strontium yttrium oxide in #227
functional: DD-PBE0
calculated band gap: 6.36 eV
expt.: SrY2O4 (Pnma): band gap = 6.1 eV (vacuum-ultraviolet reflectance)

BaCd3O8Sn2 in #6
functional: DFT (PBEsol)
calculated band gap: 0.95 eV

BrCl4Cs2ITh in #8
functional: DFT (PBEsol)
calculated band gap: 3.99 eV

1T-tantalum disulfide in #164, +3.6% uniaxial strain along [11-20], other dimensions held
functional: r²SCAN+D3(BJ)
calculated band gap: 0.00 eV

STeTi in #187, on the lattice of MoSTe
functional: rVV10
calculated band gap: 0.00 eV

N2SeSr4 in #63
functional: hybrid DFT (HSE06)
calculated band gap: 1.20 eV

ferroelectric lithium niobate, +1% biaxial strain in the (11-20) plane
functional: hybrid DFT (HSE06)
calculated band gap: 5.09 eV
expt.: unstrained LiNbO3 (trigonal, R3c): band gap = 4.2 eV (single crystal)

AlCSc3 in #194, on the lattice of Sc3AlO
functional: MS-PBEl
calculated band gap: 0.00 eV

GaLaTe2 in #26
functional: hybrid DFT (HSE06)
calculated band gap: 1.16 eV

Al2InGa2As5 in Cm, +1.2% biaxial strain in the (010) plane
functional: DD-PBE0
calculated band gap: 1.01 eV

PdSn3Y2 in #8
functional: hybrid DFT (HSE06)
calculated band gap: 0.00 eV

AuClCsK in #160
functional: DFT (r2SCAN)
calculated band gap: 3.09 eV

MgO2Zn in #65, +1.5% biaxial strain in the (001) plane, other dimensions held
functional: SCAN
calculated band gap: 2.42 eV
expt.: Mg0.5Zn0.5O (alloy): band gap = 4.5 eV (film, metastable solid solution)

Mo8CuAg in P-1
functional: HISS
calculated band gap: 0.00 eV

CaGe2Zn2 in #139, on the lattice of CaCu2Zn2
functional: hybrid DFT (HSE06)
calculated band gap: 0.00 eV

Hf2MgN in Cmcm, on the lattice of Hf2ZnN
functional: optB86b-vdW
calculated band gap: 0.00 eV

CuSiO3 in Pmma, +1% biaxial strain in the (001) plane
functional: r²SCAN-L
remark: not the ground state
calculated band gap: 0.91 eV
expt.: unstrained CuSiO3 (dehydrated dioptase, R-3): band gap = 3.52 eV (powder, 300 K, UV-VIS reflectance)

PtZnAg2 in P-6m2, on the lattice of PtAuAg2
functional: hybrid DFT (HSE06)
calculated band gap: 0.00 eV

BrF4Na5 in #87
functional: hybrid DFT (HSE06)
calculated band gap: 6.56 eV

potassium lanthanum sulfide in #166, -3% uniaxial strain along [1-100]
functional: DD-RSH-CAM+SOC
calculated band gap: 4.05 eV
expt.: KLaS2 (R-3m): optical gap = 3.82 eV (at room temperature, from the photoluminescence excitation spectrum, on a lightly Eu-doped single crystal)

Ru3V2Zn in #123
functional: WC
calculated band gap: 0.00 eV

MgZn2S3 in Imm2
functional: hybrid DFT (HSE06)
calculated band gap: 3.71 eV

CdSeTe3Zn3 in #38
functional: hybrid DFT (HSE06)
calculated band gap: 1.19 eV

Sr4Zn in #87
functional: HSEsol
calculated band gap: 0.00 eV

GeMn4Pd4 in #139, on the lattice of Ag4Pd4Ge
functional: PBEsol+DMFT
calculated band gap: 0.00 eV

GaGe3Ti2 in #38, +0.8% biaxial strain in the (001) plane
functional: HSEsol
calculated band gap: 0.00 eV

CoCrN2 in #186
functional: hybrid DFT (HSE06)
calculated band gap: 0.00 eV

OPoSr2 in #129
functional: hybrid DFT (HSE06)
calculated band gap: 2.64 eV

Li3TaO4 in C2/m
functional: WC
calculated band gap: 2.68 eV
expt.: Li3TaO4 (alloy, Fm-3m): band gap = 4.65 eV

Ti4NiPd in Cmmm
functional: DFT (LDA)
calculated band gap: 0.00 eV

TaNbRu in Fmmm
functional: DFT (r2SCAN)
calculated band gap: 0.00 eV

GePRb in #160
functional: r²SCANh+SOC
calculated band gap: 1.32 eV